Calculated properties

* (111) ZnGaAl2 surface (space group No. 123): r2SCAN+rVV10 WF 4.1 eV
* TiRuTe (space group No. 216), gap: HSE06, wavelength: 1550, thickness: 500: r2SCAN+rVV10 with independent particles and HSE06's gap, where absorption reaches 1 per μm (remark: by direct transitions alone, 0.43 eV above the indirect gap) threshold energy hν for an absorption coefficient of 1 per micron 2.10 eV
* Zn3ZrTi2N6 (space group No. 33): r2SCANh formation energy from the elements -1.1 eV/atom
* NASICON-type MnTi4(PO4)6: r2SCAN meta-GGA V/N 13 Å3/atom
* AgGa2Si2As5 (space group No. 4): r2SCAN meta-GGA V/N 22 Å3/atom
* ZnBe7O8 (space group No. 115), temperature: 300: Boltzmann equation in the hybrid HSE06 average lattice thermal conductivity at 300 K from the Boltzmann transport equation (HSE06) 85.95 W/m·K, smallest principal value of the HSE06 BTE lattice thermal conductivity tensor at 300 K 20.36 W/m·K, κ_ph anisotropy ratio (max/min, 300 K, HSE06-BTE) 5.83, average phonon linewidth-to-frequency ratio at 300 K from the Boltzmann transport equation with HSE06 0.35 %, relative coherence contribution to the lattice thermal conductivity at 300 K (BTE, HSE06) 0.47 %
* Th2N2S (space group P-3m1): HSE06 hybrid DFT theoretical smallest direct band-gap energy E_g,dir 2.59 eV, theoretical E_gap with SO coupling 2.32 eV, density ρ 9.07 g/cm³, energy relative to competing phases -294 meV per atom; vs observed: density 9.04 g/cm³ (Ce2O2S type, X-ray density, X-ray diffraction)
* BaB2Se6 (space group No. 64), temperature: 300, bands: hse06, carriers: holes, doping: 19: strained cells' stresses (r2SCAN+rVV10) longitudinal elastic modulus (AMSET input) 48 GPa
* TlV3O8 (space group No. 11), temperature: 300, mass of: Tl, mass: 132.9: Boltzmann equation in r2SCAN+U, with Tl's mass set to 132.9 fraction of κ_L due to wave-like tunneling at 300 K from the r2SCAN+U Boltzmann transport equation with one element's atomic mass altered 30.43 %, 4ph share of the total scattering rate of heat-carrying phonons at 300 K (r2SCAN+U phonon BTE, mass substitution on one element) 14.6 %, Λ_50 at 300 K (phonon BTE, r2SCAN+U, mass of one element changed) 1.6 nm, κ_L along a at 300 K (r2SCAN+U BTE, one element's mass changed) 1.43 W/m·K, lattice thermal conductivity along the b axis at 300 K (BTE, r2SCAN+U) with the atomic mass of one element modified 1.39 W/m·K, lattice thermal conductivity along the c axis at 300 K (BTE, r2SCAN+U, one element's mass altered) 0.49 W/m·K
* Cu2(BF4)F3 (space group P-1): r2SCAN+U+rVV10 V/N 12 Å3/atom
* Ni2InGa (space group Pmm2): r2SCAN meta-GGA theoretical band gap 0.0 eV
* GaGe2Si4As (space group No. 160): HSE06 hybrid DFT theoretical band gap 1.1 eV
* Li2VO3 (space group No. 15): a learned potential, at 300 K with vibrations, on a structure that the potential relaxed and DFT didn't finite-temperature volume V at 300 K (MLIP, vibrations included) 10.11 Å3/atom
* Bi2Se2S (space group P-3m1): r2SCAN meta-GGA formation energy from the elements -0.4 eV/atom
* stannite Cu2ZnSiTe4: r2SCAN meta-GGA formation energy from the elements -0.2 eV/atom
* HfSnTe3 (space group No. 70), temperature: 600, bands: hse06, carriers: holes, doping: 19: AMSET without the carriers' screening of phonons (r2SCAN's bands fitted to HSE06's, with spin-orbit coupling) AMSET thermopower at 600 K for 10¹⁹ cm⁻³ hole doping 413 μV/K, maximum p-type power factor at 600 K from AMSET 13.4 μW/(cm K²), AMSET best-axis power factor S²σ at optimal hole doping at 600 K 19.3 μW/(cm K²), p-type power factor anisotropy at 600 K (AMSET, best-axis peak over worst-axis value at the same doping) 2.8, maximum p-type thermoelectric figure of merit at 600 K (assumed κ_L) 0.62
* Pd5AgHg2 (space group I4/mmm): r2SCAN meta-GGA magnetization M 0.0 μB per atom
* Sr3Pb2Ti6SnO18 (space group No. 156): a switching path (energies and Berry phases in r2SCAN) ideal switching field 4.4 MV/cm
* Pt2HfS4 (space group No. 88): r2SCAN+rVV10 density ρ 9.33 g/cm³, energy relative to competing phases 71 meV per atom, cohesive energy 5.46 eV/atom
* (011) MgAlSiP3 surface (space group No. 21): r2SCAN meta-GGA ionization potential 5.6 eV
* NbSiB (space group No. 63): GGA-PBEsol electron-phonon resistivity at 300 K along the direction of highest conductivity 6.59 micro-ohm cm, ratio of the resistivity along the least conductive direction to that along the most conductive 2.06, ρ_ph(77 K) from Ziman's resistivity formula 0.55 micro-ohm cm, phonon-limited TCR at 300 K 0.466 % per K, Drude relaxation time at 300 K 36.6 fs, unscreened plasma energy ħω_p calculated with the PBEsol functional 3.83 eV
* BaPbTi2O6 (space group No. 107): r2SCAN meta-GGA density ρ 6.84 g/cm³, energy relative to competing phases 5 meV per atom, cohesive energy 6.10 eV/atom
* Ni3As (space group I-4): GGA-PBEsol V/N 12 Å3/atom
* Ruddlesden-Popper Sr3Mn2O7: r2SCAN, with PBEsol+U's ε∞ static dielectric constant κ 34
* LiPd2Ga (space group P63/mmc), (0001) surface, another cut: r2SCAN meta-GGA surface energy γ 0.8 J/m^2
* CuWTe2Cl (space group P3m1): HSE06+D3 theoretical band gap 1.4 eV
* BaCu2O4 (space group Cmmm): HSE06 hybrid DFT theoretical band gap 2.7 eV
* Ir4Bi3Sb2S3 (space group No. 146): r2SCAN+rVV10 formation energy from the elements -0.3 eV/atom
* Sc4Zr3O12 (scandium zirconate) (space group No. 2): HSE06 hybrid DFT 300 K lattice thermal conductivity (LTC) along a from the Peierls–Boltzmann equation using HSE06 3.24 W/m·K, bb component of the lattice thermal conductivity tensor at 300 K (BTE with HSE06 force constants) 3.52 W/m·K, c-axis κ_l at T = 300 K obtained by solving the BTE at the HSE06 level 3.35 W/m·K, MFP below which phonons contribute 50% of κ_lat at 300 K (HSE06, BTE) 39.4 nm, average isotopically pure lattice thermal conductivity at 300 K (BTE, HSE06) 3.45 W/m·K, proportion of heat-carrying phonon scattering due to 4-phonon interactions at 300 K (Peierls-Boltzmann equation, HSE06 hybrid functional) 14.5 %
* KTaO3 (potassium tantalum oxide) (space group No. 221): PBEsol, harmonic PBEsol frequency of the lowest zone-center optical mode (imaginary given as negative) 56 1/cm, PBEsol wavenumber of the highest mode at q = 0 with no LO-TO correction 527 1/cm, lowest cell-doubling zone-boundary phonon frequency from PBEsol (imaginary frequencies given as negative) 52 1/cm, most negative imaginary-mode wavenumber calculated with the PBEsol functional (0 if none) 0 1/cm, ω_max (PBEsol phonons) 916 1/cm, average phonon frequency (PBEsol) 312 1/cm; vs observed: highest zone-centre phonon 546 cm⁻¹ (single crystal, 300 K, hyper-Raman scattering)
* Ag6GeO4(SeO4) (space group No. 141): r2SCAN+rVV10 formation energy from the elements -0.7 eV/atom
* PtAl3O6H2 (space group P-3m1): r2SCAN meta-GGA formation energy from the elements -2.4 eV/atom